Relaxed structures from a DFT study of Pd on Bi's site in Bi2Se3 (R-3m)

They can include metastable forms and reference structures, such as a clean host or a free molecule. Learned potentials proposed many of the starting structures, and made any amorphous part.

A periodic cell (Bi19PdSe30, charge -1), relaxed in r2SCAN+rVV10:
50
Lattice="-10.3616 3.5894 0 -4.1447 -4.7858 -9.76 -6.217 -5.9823 9.76" pbc="T T T"
Bi -12.466 -2.383 -7.839
Bi -8.304 -2.387 -7.83
Se -14.531 -3.596 -6.264
Se -10.381 -3.536 -6.274
Se -6.209 -3.541 -6.278
Se -12.414 0.059 -6.305
Se -16.627 -4.804 -3.501
Se -12.44 -4.8 -3.504
Se -8.291 -4.762 -3.45
Se -6.249 -1.256 -3.451
Se -14.485 -1.224 -3.489
Se -10.292 -1.243 -3.406
Bi -14.542 -5.972 -1.956
Bi -18.705 -5.986 -1.904
Bi -10.394 -6.003 -1.948
Bi -6.214 -6.009 -1.937
Bi -12.444 -2.425 -1.896
Bi -8.278 -2.417 -1.864
Bi -4.138 -2.422 -1.918
Bi -10.332 1.196 -1.861
Se -14.501 -3.748 -0.14
Se -16.594 -7.192 -0.023
Se -12.457 -7.198 -0.041
Se -8.29 -7.178 -0.032
Se -10.362 -3.618 0.006
Se -8.328 -0.001 0.046
Se -4.174 -0.023 0
Se -5.975 -3.725 0.183
Se -12.679 -0.153 0.178
Pd -14.507 -1.229 1.593
Bi -10.369 -8.344 1.924
Bi -8.217 -4.769 1.938
Bi -16.541 -4.732 1.879
Bi -12.47 -4.743 1.891
Bi -10.425 -1.2 1.925
Bi -2.179 -1.235 2.039
Bi -6.149 -1.24 2.052
Se -5.845 -5.783 3.154
Se -12.806 -2.213 3.153
Se -14.517 -5.963 3.465
Se -10.352 -5.961 3.472
Se -8.319 -2.414 3.517
Se -4.15 -2.221 3.627
Se -10.441 -3.728 6.215
Se -8.258 -7.241 6.285
Se -14.581 -3.634 6.298
Se -6.256 -3.627 6.259
Bi -12.441 -4.816 7.85
Bi -8.351 -4.803 7.801
Se -6.24 -5.978 9.747

A periodic cell (Bi19PdSe30, charge -1, atomic moments summing to 1.5 μB), relaxed in r2SCAN+rVV10 with forces of up to 0.12 eV/Å left:
50
Lattice="-10.3616 3.5894 0 -4.1447 -4.7858 -9.76 -6.217 -5.9823 9.76" pbc="T T T"
Bi -12.439 -2.399 -7.812
Bi -8.299 -2.4 -7.818
Se -14.529 -3.603 -6.283
Se -10.355 -3.599 -6.269
Se -6.248 -3.602 -6.271
Se -12.431 0.018 -6.262
Se -16.597 -4.807 -3.482
Se -12.462 -4.806 -3.471
Se -8.3 -4.813 -3.481
Se -14.521 -1.214 -3.485
Se -6.231 -1.208 -3.473
Se -10.334 -1.225 -3.446
Bi -18.687 -5.999 -1.917
Bi -10.374 -5.997 -1.922
Bi -6.222 -5.997 -1.92
Bi -14.536 -5.945 -1.893
Bi -12.436 -2.402 -1.908
Bi -8.259 -2.421 -1.893
Bi -4.149 -2.396 -1.935
Bi -10.402 1.171 -1.881
Se -16.601 -7.189 -0.002
Se -12.443 -7.194 -0.003
Se -8.313 -7.198 -0.002
Se -10.365 -3.596 -0.017
Se -8.301 -0.006 -0.007
Se -4.16 0 -0.007
Se -0.014 0 0.001
Se -6.082 -3.674 0.083
Se -14.511 -3.463 0.065
Se -12.565 -0.077 0.07
Pd -14.515 -1.198 1.676
Bi -8.232 -4.801 1.944
Bi -16.561 -4.725 1.941
Bi -12.449 -4.731 1.933
Bi -6.197 -1.268 1.933
Bi -2.124 -1.263 1.924
Bi -10.428 -1.229 1.928
Bi -10.376 -8.37 1.967
Se -12.68 -2.261 3.247
Se -5.995 -5.856 3.268
Se -4.154 -2.661 3.259
Se -14.505 -5.958 3.481
Se -10.353 -5.958 3.503
Se -8.299 -2.413 3.486
Se -8.28 -7.193 6.268
Se -14.564 -3.617 6.289
Se -10.399 -3.553 6.282
Se -6.231 -3.602 6.267
Bi -12.471 -4.771 7.847
Bi -8.317 -4.772 7.825

A periodic cell (Bi19PdSe30, charge +1), relaxed in r2SCAN+rVV10 with forces of up to 0.14 eV/Å left:
50
Lattice="-10.3616 3.5894 0 -4.1447 -4.7858 -9.76 -6.217 -5.9823 9.76" pbc="T T T"
Se -4.169 -4.787 -9.737
Bi -12.411 -2.385 -7.764
Bi -8.287 -2.411 -7.791
Se -14.516 -3.579 -6.259
Se -10.34 -3.62 -6.241
Se -6.238 -3.613 -6.241
Se -12.407 0.043 -6.226
Se -16.602 -4.815 -3.489
Se -12.459 -4.803 -3.46
Se -8.3 -4.809 -3.469
Se -14.508 -1.215 -3.485
Se -10.312 -1.217 -3.455
Se -6.23 -1.185 -3.468
Bi -4.138 -2.382 -1.957
Bi -18.665 -5.966 -1.896
Bi -14.529 -5.997 -1.933
Bi -10.371 -5.998 -1.888
Bi -6.231 -6 -1.938
Bi -12.443 -2.41 -1.929
Bi -8.304 -2.391 -1.93
Bi -10.35 1.23 -1.915
Se -16.59 -7.165 0.03
Se -12.445 -7.173 0.023
Se -8.301 -7.203 0.011
Se -10.345 -3.581 0.013
Se -8.306 -0.006 0.028
Se -4.161 -0.006 -0.001
Se -6.009 -3.706 0.119
Se -14.492 -3.36 0.147
Se -12.631 -0.103 0.127
Pd -14.499 -1.186 1.596
Bi -16.548 -4.767 1.935
Bi -12.449 -4.77 1.932
Bi -8.26 -4.772 1.934
Bi -10.402 -1.19 1.934
Bi -6.217 -1.248 1.927
Bi -2.075 -1.237 1.927
Bi -10.363 -8.362 2.008
Se -5.858 -5.771 3.191
Se -4.152 -2.795 3.196
Se -12.793 -2.194 3.199
Se -14.494 -5.967 3.495
Se -10.337 -5.937 3.534
Se -8.315 -2.4 3.491
Se -8.249 -7.161 6.264
Se -14.565 -3.625 6.297
Se -6.225 -3.593 6.296
Se -10.412 -3.539 6.28
Bi -12.454 -4.787 7.88
Bi -8.289 -4.765 7.859

A periodic cell (Bi19PdSe30, charge -3), relaxed in r2SCAN+rVV10:
50
Lattice="-10.3616 3.5894 0 -4.1447 -4.7858 -9.76 -6.217 -5.9823 9.76" pbc="T T T"
Bi -12.457 -2.362 -7.866
Bi -8.294 -2.361 -7.86
Se -14.526 -3.583 -6.308
Se -6.241 -3.557 -6.326
Se -10.376 -3.549 -6.326
Se -12.493 -0.011 -6.306
Se -16.595 -4.761 -3.505
Se -12.42 -4.793 -3.512
Se -8.335 -4.753 -3.491
Se -14.54 -1.174 -3.506
Se -10.352 -1.165 -3.5
Se -6.216 -1.208 -3.47
Bi -14.521 -5.977 -1.96
Bi -18.663 -5.982 -1.941
Bi -10.366 -5.948 -1.925
Bi -6.218 -5.945 -1.92
Bi -12.413 -2.359 -1.947
Bi -8.244 -2.401 -1.858
Bi -4.162 -2.402 -1.899
Bi -10.43 1.156 -1.886
Se -14.5 -3.561 -0.212
Se -8.287 0.033 -0.053
Se -16.585 -7.158 -0.044
Se -12.467 -7.166 -0.045
Se -8.276 -7.154 -0.001
Se -10.404 -3.571 -0.027
Se -6.232 -3.59 -0.03
Se -12.429 -0.01 -0.046
Se -4.153 0.019 -0.02
Bi -10.362 -8.348 1.913
Bi -2.182 -1.26 1.939
Bi -10.427 -1.211 1.923
Bi -8.218 -4.81 1.989
Bi -16.482 -4.591 2.012
Bi -12.528 -4.59 2.003
Bi -6.151 -1.263 1.953
Pd -14.576 -2.525 2.082
Se -4.152 -2.395 3.409
Se -14.497 -5.998 3.519
Se -10.361 -5.973 3.457
Se -8.282 -2.371 3.479
Se -12.43 -2.274 3.501
Se -6.241 -5.907 3.594
Se -10.361 -3.618 6.241
Se -8.332 -7.197 6.283
Se -14.504 -3.56 6.254
Se -6.228 -3.569 6.267
Bi -12.483 -4.75 7.821
Bi -8.307 -4.764 7.823
Se -6.212 -5.952 9.715

A periodic cell (Bi19PdSe30, charge -2, atomic moments summing to 0.8 μB), relaxed in r2SCAN+rVV10:
50
Lattice="-10.3616 3.5894 0 -4.1447 -4.7858 -9.76 -6.217 -5.9823 9.76" pbc="T T T"
Bi -12.466 -2.395 -7.861
Bi -8.3 -2.371 -7.852
Se -14.534 -3.598 -6.29
Se -10.374 -3.546 -6.308
Se -6.22 -3.55 -6.309
Se -12.428 0.039 -6.318
Se -16.621 -4.794 -3.495
Se -12.436 -4.798 -3.498
Se -8.297 -4.771 -3.458
Se -14.5 -1.218 -3.482
Se -6.232 -1.246 -3.456
Se -10.306 -1.236 -3.402
Bi -18.704 -6.007 -1.92
Bi -10.39 -5.992 -1.947
Bi -6.213 -5.99 -1.929
Bi -14.543 -5.946 -1.936
Bi -12.426 -2.402 -1.902
Bi -4.141 -2.421 -1.915
Bi -8.23 -2.435 -1.847
Bi -10.402 1.158 -1.842
Se -12.45 -7.203 -0.052
Se -14.508 -3.703 -0.126
Se -16.595 -7.197 -0.039
Se -8.293 -7.183 -0.037
Se -10.37 -3.603 -0.017
Se -8.313 0.006 0.011
Se -4.167 -0.008 -0.017
Se -6.021 -3.702 0.134
Se -12.631 -0.134 0.131
Pd -14.517 -1.215 1.674
Bi -10.37 -8.35 1.91
Bi -8.199 -4.785 1.938
Bi -16.554 -4.705 1.908
Bi -12.446 -4.719 1.909
Bi -10.437 -1.229 1.926
Bi -6.153 -1.254 2.005
Bi -2.178 -1.25 1.993
Se -5.955 -5.844 3.216
Se -12.712 -2.261 3.196
Se -10.354 -5.972 3.453
Se -14.507 -5.95 3.453
Se -8.292 -2.422 3.5
Se -4.151 -2.261 3.565
Se -10.426 -3.706 6.212
Se -8.275 -7.23 6.275
Se -14.586 -3.637 6.308
Se -6.242 -3.611 6.252
Bi -12.457 -4.792 7.824
Bi -8.351 -4.794 7.776
Se -6.234 -5.979 9.73

A periodic cell (Bi19PdSe30, atomic moments summing to 0.8 μB), relaxed in r2SCAN+rVV10 with forces of up to 0.14 eV/Å left:
50
Lattice="-10.3616 3.5894 0 -4.1447 -4.7858 -9.76 -6.217 -5.9823 9.76" pbc="T T T"
Bi -12.438 -2.388 -7.804
Bi -8.298 -2.407 -7.808
Se -14.529 -3.592 -6.273
Se -10.359 -3.594 -6.258
Se -6.237 -3.594 -6.255
Se -12.411 0.038 -6.265
Se -16.61 -4.812 -3.494
Se -12.461 -4.808 -3.48
Se -8.298 -4.81 -3.477
Se -14.503 -1.22 -3.486
Se -6.241 -1.216 -3.469
Se -10.31 -1.233 -3.439
Bi -18.688 -5.977 -1.908
Bi -14.539 -5.961 -1.915
Bi -10.381 -6.002 -1.922
Bi -6.224 -6.011 -1.936
Bi -12.451 -2.427 -1.915
Bi -8.297 -2.409 -1.916
Bi -4.147 -2.398 -1.941
Bi -10.352 1.213 -1.899
Se -16.597 -7.181 0.004
Se -12.45 -7.187 0
Se -8.306 -7.197 -0.008
Se -10.352 -3.604 0.005
Se -14.499 -3.537 0.01
Se -8.324 -0.013 0.016
Se -4.173 -0.01 -0.008
Se -0.019 -0.002 -0.001
Se -6.009 -3.716 0.144
Se -12.657 -0.125 0.148
Pd -14.508 -1.182 1.633
Bi -12.462 -4.752 1.913
Bi -8.245 -4.779 1.937
Bi -16.543 -4.747 1.908
Bi -10.421 -1.205 1.929
Bi -10.371 -8.363 1.972
Bi -6.199 -1.247 1.959
Bi -2.117 -1.237 1.95
Se -5.868 -5.787 3.197
Se -12.786 -2.213 3.204
Se -4.152 -2.622 3.305
Se -14.506 -5.969 3.478
Se -10.351 -5.955 3.506
Se -8.317 -2.409 3.497
Se -8.27 -7.196 6.27
Se -14.58 -3.629 6.291
Se -10.422 -3.592 6.266
Se -6.243 -3.608 6.272
Bi -8.322 -4.777 7.829
Bi -12.451 -4.793 7.857

A periodic cell (Bi19PdSe30, charge -2, atomic moments summing to 0.8 μB), relaxed in r2SCAN+rVV10:
50
Lattice="-10.3616 3.5894 0 -4.1447 -4.7858 -9.76 -6.217 -5.9823 9.76" pbc="T T T"
Bi -12.463 -2.388 -7.847
Bi -8.296 -2.364 -7.838
Se -14.535 -3.594 -6.283
Se -10.368 -3.546 -6.294
Se -6.226 -3.549 -6.29
Se -12.427 0.032 -6.309
Se -16.615 -4.79 -3.475
Se -12.439 -4.792 -3.482
Se -8.291 -4.788 -3.457
Se -14.501 -1.212 -3.47
Se -10.317 -1.227 -3.395
Se -6.229 -1.23 -3.449
Bi -18.697 -5.996 -1.912
Bi -10.383 -5.98 -1.939
Bi -6.206 -5.978 -1.911
Bi -14.534 -5.92 -1.901
Bi -12.424 -2.389 -1.885
Bi -4.143 -2.405 -1.908
Bi -8.223 -2.43 -1.843
Bi -10.402 1.168 -1.839
Se -14.504 -3.654 -0.071
Se -16.596 -7.192 -0.023
Se -12.443 -7.196 -0.031
Se -8.296 -7.176 -0.017
Se -10.363 -3.598 -0.008
Se -8.309 0.001 0.005
Se -4.162 0.004 -0.008
Se -6.049 -3.672 0.119
Se -12.604 -0.101 0.119
Pd -14.505 -1.098 1.773
Bi -10.368 -8.347 1.929
Bi -16.544 -4.695 1.922
Bi -12.443 -4.708 1.931
Bi -10.433 -1.222 1.939
Bi -8.195 -4.78 1.954
Bi -6.167 -1.236 1.993
Bi -2.165 -1.231 1.985
Se -5.955 -5.838 3.239
Se -12.686 -2.255 3.228
Se -10.344 -5.964 3.469
Se -14.502 -5.946 3.471
Se -8.289 -2.407 3.505
Se -4.156 -2.32 3.505
Se -10.414 -3.659 6.249
Se -8.277 -7.217 6.291
Se -14.582 -3.621 6.312
Se -6.234 -3.599 6.263
Bi -12.459 -4.774 7.838
Bi -8.337 -4.773 7.795
Se -6.231 -5.969 9.75

A periodic cell (Bi19PdSe30, charge -2, atomic moments summing to 0.8 μB), relaxed in r2SCAN+rVV10:
50
Lattice="-10.3616 3.5894 0 -4.1447 -4.7858 -9.76 -6.217 -5.9823 9.76" pbc="T T T"
Bi -12.456 -2.429 -7.857
Bi -8.289 -2.408 -7.846
Se -14.535 -3.639 -6.307
Se -10.361 -3.601 -6.311
Se -6.233 -3.603 -6.3
Se -12.436 -0.014 -6.323
Se -8.303 -4.851 -3.497
Se -16.611 -4.832 -3.485
Se -12.453 -4.832 -3.492
Se -14.517 -1.249 -3.502
Se -6.224 -1.237 -3.483
Se -10.364 -1.242 -3.444
Bi -10.376 -6.017 -1.95
Bi -18.697 -6.044 -1.929
Bi -6.212 -6.018 -1.932
Bi -14.535 -5.932 -1.883
Bi -8.21 -2.479 -1.878
Bi -12.426 -2.415 -1.93
Bi -4.149 -2.44 -1.943
Bi -10.417 1.121 -1.888
Se -16.598 -7.219 -0.025
Se -12.445 -7.229 -0.039
Se -8.304 -7.214 -0.03
Se -6.124 -3.669 0.026
Se -14.512 -3.571 0.001
Se -10.36 -3.627 -0.043
Se -8.303 -0.039 -0.04
Se -4.163 -0.028 -0.027
Se -10.376 3.565 -0.02
Se -12.593 -0.117 0.078
Pd -14.491 -1.179 1.764
Bi -10.367 -8.403 1.919
Bi -12.424 -4.753 1.924
Bi -8.2 -4.823 1.928
Bi -16.533 -4.733 1.901
Bi -10.425 -1.272 1.929
Bi -6.178 -1.282 1.939
Bi -2.152 -1.284 1.934
Se -5.969 -5.877 3.24
Se -12.603 -2.346 3.263
Se -4.162 -2.506 3.35
Se -14.498 -5.978 3.458
Se -10.323 -6 3.459
Se -8.288 -2.439 3.474
Se -6.229 -3.634 6.25
Se -8.289 -7.229 6.268
Se -14.577 -3.651 6.282
Se -10.4 -3.62 6.273
Bi -12.466 -4.802 7.822
Bi -8.328 -4.791 7.793

A periodic cell (Bi19PdSe30, charge -3), relaxed in r2SCAN+rVV10 with forces of up to 0.15 eV/Å left:
50
Lattice="-10.3616 3.5894 0 -4.1447 -4.7858 -9.76 -6.217 -5.9823 9.76" pbc="T T T"
Bi -12.404 -2.473 -7.85
Bi -8.371 -2.414 -7.837
Se -12.477 0.017 -6.351
Se -14.505 -3.572 -6.309
Se -10.385 -3.607 -6.312
Se -6.223 -3.533 -6.326
Se -16.578 -4.81 -3.501
Se -12.474 -4.771 -3.503
Se -8.366 -4.755 -3.452
Se -14.559 -1.187 -3.523
Se -10.434 -1.184 -3.48
Se -6.277 -1.213 -3.482
Bi -18.707 -6.011 -1.979
Bi -6.251 -5.984 -1.963
Bi -10.44 -5.984 -1.926
Bi -14.547 -5.93 -1.894
Bi -12.471 -2.354 -1.934
Bi -4.203 -2.395 -1.916
Bi -8.287 -2.4 -1.841
Bi -10.424 1.129 -1.848
Se -10.335 -10.727 -0.056
Se -8.337 -7.164 -0.062
Se -14.586 -3.603 -0.087
Se -6.284 -3.647 -0.095
Se -16.611 -7.19 -0.049
Se -12.488 -7.162 -0.016
Se -10.446 -3.566 -0.032
Se -12.483 0.024 -0.046
Se -8.331 -0.031 0.002
Se -4.207 -0.046 0.026
Bi -10.397 -8.332 1.872
Bi -16.627 -4.699 1.895
Bi -12.587 -4.604 1.932
Bi -10.55 -1.211 1.935
Bi -2.063 -1.166 1.884
Bi -8.345 -4.818 1.974
Bi -6.045 -1.75 2.165
Pd -4.66 -4.198 2.861
Se -12.797 -2.164 3.262
Se -6.305 -5.96 3.424
Se -10.472 -5.95 3.44
Se -14.59 -5.937 3.456
Se -8.437 -2.457 3.526
Se -3.817 -2.119 3.745
Se -8.351 -7.196 6.297
Se -14.519 -3.602 6.255
Se -10.432 -3.64 6.272
Se -6.283 -3.597 6.254
Bi -12.506 -4.786 7.84
Bi -8.384 -4.803 7.835

A periodic cell (Bi19PdSe30, charge -3), relaxed in r2SCAN+rVV10 with forces of up to 0.16 eV/Å left:
50
Lattice="-10.3616 3.5894 0 -4.1447 -4.7858 -9.76 -6.217 -5.9823 9.76" pbc="T T T"
Bi -12.408 -2.418 -7.885
Bi -8.289 -2.403 -7.846
Se -14.476 -3.599 -6.319
Se -10.333 -3.635 -6.34
Se -6.251 -3.618 -6.328
Se -12.45 -0.012 -6.34
Se -16.605 -4.793 -3.508
Se -12.435 -4.815 -3.521
Se -8.327 -4.821 -3.52
Se -14.548 -1.182 -3.519
Se -10.405 -1.217 -3.508
Se -6.216 -1.225 -3.484
Bi -18.675 -6.036 -1.96
Bi -12.447 -2.397 -1.952
Bi -10.383 -5.98 -1.938
Bi -6.222 -5.988 -1.941
Bi -14.529 -5.918 -1.898
Bi -8.261 -2.439 -1.897
Bi -4.153 -2.418 -1.901
Bi -10.42 1.123 -1.892
Se -14.561 -3.579 -0.134
Se -6.277 -3.628 -0.077
Se -12.409 -0.045 -0.069
Se -8.247 -0.016 -0.057
Se -16.578 -7.177 -0.042
Se -8.303 -7.21 -0.032
Se -12.459 -7.136 -0.014
Se -10.436 -3.592 -0.036
Se -4.138 -0.018 -0.001
Se -10.341 3.547 -0.02
Bi -10.406 -8.371 1.89
Bi -8.299 -4.852 1.91
Bi -6.094 -1.4 1.925
Bi -2.162 -1.369 1.929
Bi -10.331 -1.217 1.889
Bi -16.551 -4.679 1.988
Bi -12.634 -4.485 2.067
Pd -14.373 -1.928 2.849
Se -4.117 -2.832 3.232
Se -10.417 -5.991 3.409
Se -8.253 -2.43 3.439
Se -14.543 -5.999 3.528
Se -6.324 -6.001 3.51
Se -12.128 -2.317 3.662
Se -14.485 -3.607 6.238
Se -8.323 -7.197 6.301
Se -10.313 -3.651 6.29
Se -6.239 -3.603 6.27
Bi -12.443 -4.778 7.802
Bi -8.303 -4.775 7.865

A periodic cell (Bi19PdSe30, charge -2, atomic moments summing to 0.8 μB), relaxed in r2SCAN+rVV10:
50
Lattice="-10.3616 3.5894 0 -4.1447 -4.7858 -9.76 -6.217 -5.9823 9.76" pbc="T T T"
Bi -12.463 -2.404 -7.849
Bi -8.298 -2.379 -7.839
Se -14.539 -3.608 -6.291
Se -10.368 -3.563 -6.296
Se -6.23 -3.566 -6.294
Se -12.435 0.016 -6.312
Se -16.612 -4.802 -3.476
Se -12.447 -4.806 -3.481
Se -8.3 -4.805 -3.467
Se -14.511 -1.225 -3.479
Se -6.232 -1.234 -3.46
Se -10.325 -1.239 -3.411
Bi -18.7 -6.01 -1.921
Bi -10.385 -5.995 -1.941
Bi -6.215 -5.992 -1.919
Bi -14.539 -5.921 -1.888
Bi -12.428 -2.399 -1.899
Bi -8.225 -2.44 -1.853
Bi -4.15 -2.415 -1.919
Bi -10.41 1.149 -1.849
Se -16.601 -7.202 -0.024
Se -12.446 -7.207 -0.032
Se -8.303 -7.186 -0.019
Se -14.51 -3.625 -0.05
Se -10.366 -3.61 -0.019
Se -8.309 -0.01 -0.008
Se -4.165 -0.008 -0.013
Se -6.064 -3.678 0.103
Se -12.593 -0.101 0.095
Pd -14.51 -1.128 1.765
Bi -10.372 -8.36 1.926
Bi -8.2 -4.8 1.945
Bi -16.549 -4.709 1.919
Bi -12.444 -4.722 1.928
Bi -10.434 -1.236 1.933
Bi -6.174 -1.251 1.977
Bi -2.166 -1.248 1.97
Se -5.969 -5.857 3.244
Se -12.671 -2.278 3.23
Se -14.508 -5.955 3.468
Se -10.345 -5.973 3.468
Se -8.293 -2.419 3.493
Se -4.16 -2.373 3.461
Se -8.282 -7.223 6.286
Se -14.577 -3.624 6.302
Se -10.411 -3.648 6.256
Se -6.238 -3.613 6.256
Bi -12.463 -4.779 7.83
Bi -8.342 -4.78 7.795
Se -6.231 -5.984 9.745

A periodic cell (Bi37PdSe57, charge -3), relaxed in r2SCAN+rVV10:
95
Lattice="-4.1447 9.5717 -9.76 -14.5063 3.5894 0 -4.1447 11.9646 9.76" pbc="T T T"
Se -4.145 9.563 -9.741
Bi -16.593 11.965 -7.822
Bi -12.431 12.006 -7.815
Bi -8.3 11.982 -7.832
Se -4.152 7.169 -6.288
Se -14.509 10.773 -6.286
Se -10.367 10.778 -6.288
Se -6.225 10.772 -6.291
Se -12.467 14.334 -6.265
Se -16.592 14.365 -6.296
Se -8.282 14.313 -6.212
Se -6.227 5.983 -3.456
Se -16.565 9.579 -3.454
Se -8.325 9.602 -3.466
Se -4.142 9.595 -3.452
Se -14.484 13.187 -3.459
Se -12.449 16.751 -3.461
Se -8.273 16.756 -3.454
Se -10.353 5.994 -3.425
Se -12.429 9.578 -3.425
Se -10.377 13.171 -3.44
Se -6.199 13.165 -3.43
Se -16.585 16.741 -3.418
Bi -12.426 4.804 -1.892
Bi -8.253 4.809 -1.877
Bi -4.131 4.797 -1.911
Bi -14.507 8.39 -1.88
Bi -10.33 8.406 -1.886
Bi -6.201 8.41 -1.889
Bi -16.558 11.989 -1.883
Bi -12.413 11.989 -1.898
Bi -10.381 15.541 -1.918
Bi -6.225 15.55 -1.899
Bi -16.559 19.139 -1.892
Bi -12.436 19.109 -1.919
Bi -8.296 19.15 -1.91
Bi -8.232 11.943 -1.844
Bi -18.642 15.537 -1.845
Bi -14.554 15.517 -1.839
Se -4.143 7.197 -0.183
Se -10.368 3.589 0.017
Se -6.209 3.592 0.007
Se -2.088 3.601 0.011
Se -12.44 7.179 0.014
Se -8.26 7.178 0.025
Se -14.528 10.774 0.026
Se -10.357 10.77 0.011
Se -6.229 10.757 -0.029
Se -16.576 14.348 0
Se -12.4 14.366 0.019
Se -8.297 14.376 0
Se -18.651 17.954 0.023
Se -14.482 17.969 0.019
Se -10.356 17.956 0.024
Se -20.723 21.541 0.022
Se -16.58 21.53 0.019
Se -12.429 21.538 0.026
Bi -14.527 6.024 1.936
Bi -12.451 9.563 1.944
Bi -10.356 13.127 1.919
Bi -12.474 16.726 1.92
Bi -8.291 16.711 1.924
Bi -14.539 20.32 1.936
Bi -10.375 20.328 1.926
Bi -10.331 5.974 1.958
Bi -8.18 9.538 2.007
Bi -16.69 9.757 2.044
Bi -14.613 13.128 1.97
Bi -6.126 13.055 1.978
Bi -16.699 16.649 1.991
Bi -18.662 20.328 1.95
Bi -6.111 6.178 2.064
Pd -4.204 8.229 2.109
Se -18.657 15.443 3.408
Se -14.494 8.372 3.477
Se -10.354 8.379 3.463
Se -8.268 11.944 3.498
Se -12.432 11.965 3.46
Se -14.522 15.539 3.491
Se -10.366 15.532 3.463
Se -6.217 15.533 3.467
Se -16.587 19.14 3.479
Se -12.444 19.133 3.472
Se -6.23 8.435 3.645
Se -16.581 12.05 3.562
Se -14.493 10.768 6.328
Se -10.363 10.763 6.324
Se -6.201 10.787 6.322
Se -8.287 14.324 6.307
Se -16.568 14.371 6.324
Se -12.426 14.366 6.335
Se -18.65 17.963 6.33
Bi -14.495 13.162 7.865
Bi -10.34 13.184 7.888
Bi -6.217 13.184 7.885

A periodic cell (Bi37PdSe57, charge -1), relaxed in r2SCAN+rVV10:
95
Lattice="-4.1447 9.5717 -9.76 -14.5063 3.5894 0 -4.1447 11.9646 9.76" pbc="T T T"
Se -18.646 13.168 -9.748
Bi -16.584 11.988 -7.826
Bi -12.42 12.001 -7.835
Bi -8.293 11.979 -7.848
Se -4.148 7.196 -6.265
Se -14.489 10.807 -6.269
Se -10.352 10.789 -6.283
Se -6.224 10.783 -6.279
Se -16.582 14.38 -6.27
Se -12.387 14.403 -6.277
Se -8.28 14.378 -6.296
Se -10.363 5.99 -3.484
Se -6.225 5.998 -3.507
Se -16.55 9.598 -3.5
Se -12.419 9.59 -3.469
Se -8.269 9.589 -3.461
Se -4.13 9.587 -3.468
Se -14.481 13.171 -3.457
Se -8.3 16.74 -3.461
Se -10.279 13.128 -3.425
Se -6.21 13.153 -3.441
Se -16.571 16.734 -3.445
Se -12.469 16.702 -3.435
Bi -4.134 4.813 -1.957
Bi -12.443 4.796 -1.931
Bi -8.277 4.787 -1.942
Bi -14.507 8.368 -1.924
Bi -10.353 8.379 -1.92
Bi -6.19 8.37 -1.912
Bi -12.42 11.948 -1.88
Bi -16.57 11.962 -1.911
Bi -8.265 11.959 -1.893
Bi -18.639 15.552 -1.879
Bi -14.494 15.551 -1.906
Bi -6.221 15.562 -1.885
Bi -16.582 19.148 -1.896
Bi -12.458 19.127 -1.899
Bi -8.302 19.146 -1.934
Bi -10.325 15.538 -1.842
Se -4.131 7.038 -0.136
Se -10.36 3.596 -0.003
Se -6.204 3.575 -0.038
Se -2.072 3.572 -0.033
Se -12.425 7.184 0.007
Se -8.284 7.171 -0.015
Se -14.48 10.787 0.011
Se -10.344 10.764 0.021
Se -12.439 14.355 0.038
Se -8.31 14.36 0.031
Se -10.381 17.945 0.016
Se -18.665 17.95 0.033
Se -14.514 17.957 0.01
Se -20.725 21.539 0.023
Se -16.591 21.543 0.015
Se -12.424 21.539 -0.016
Se -5.971 10.629 0.195
Se -16.809 14.229 0.198
Pd -4.141 9.549 1.624
Bi -14.519 6.01 1.924
Bi -6.166 6.04 1.881
Bi -16.618 9.624 1.889
Bi -8.197 9.58 1.925
Bi -14.592 13.167 1.94
Bi -14.525 20.34 1.929
Bi -10.365 20.347 1.936
Bi -10.347 6.001 1.953
Bi -12.421 9.575 1.981
Bi -10.367 13.143 1.98
Bi -12.473 16.743 1.96
Bi -8.291 16.743 1.956
Bi -18.653 20.365 1.957
Bi -6.125 13.126 2.064
Bi -16.688 16.719 2.061
Se -5.858 8.547 3.166
Se -16.936 12.14 3.169
Se -14.537 8.41 3.486
Se -10.325 8.363 3.51
Se -8.277 11.923 3.521
Se -12.472 11.953 3.52
Se -14.537 15.545 3.528
Se -10.376 15.551 3.511
Se -6.233 15.592 3.522
Se -16.568 19.193 3.515
Se -12.443 19.157 3.493
Se -18.659 15.693 3.633
Se -8.292 14.237 6.205
Se -10.387 10.725 6.278
Se -6.218 10.714 6.263
Se -14.537 10.77 6.287
Se -16.588 14.354 6.273
Se -12.441 14.351 6.263
Se -18.643 17.979 6.266
Bi -6.242 13.15 7.781
Bi -14.509 13.169 7.835
Bi -10.337 13.158 7.792
